crystal	space group	case	expt.	theory	remark	top optical phonon [cm-1]
rhombohedral NiCuGe4	R-3m	-	-	HISS	doubtful: it relaxed to a cell whose proportions differ from the given one's by over 8%; without LO-TO splitting	232
trigonal ZrSi2O6	P-31m	-	-	PET-MAD-S 1.6 (machine-learned potential)	without LO-TO splitting	830
BaSrCrTaO6	F-43m	at 2 GPa	-	HSE12	not the ground state; without LO-TO splitting	873
tetragonal ZnMgSr2	P4/mmm	under +1.12% shear between [100] and [001]	-	DFT-HSE06	without LO-TO splitting	160
orthorhombic HHgOF	Pnma	-	-	SevenNet-l3i5 (machine-learned potential)	without LO-TO splitting	3254
B19 RhMo	-	-	-	DFT-PBEsol	without LO-TO splitting	225
B31 nickel monosilicide	-	under biaxial strain of +1% in the (100) plane	NiSi (Pnma): highest zone-centre phonon = 398 cm⁻¹ (film, Raman scattering at room temperature)	DFT-r2SCAN	without LO-TO splitting	406
hexagonal Sr3Na3AsSb2	P-62m	-	-	DFT-PBEsol	without LO-TO splitting	206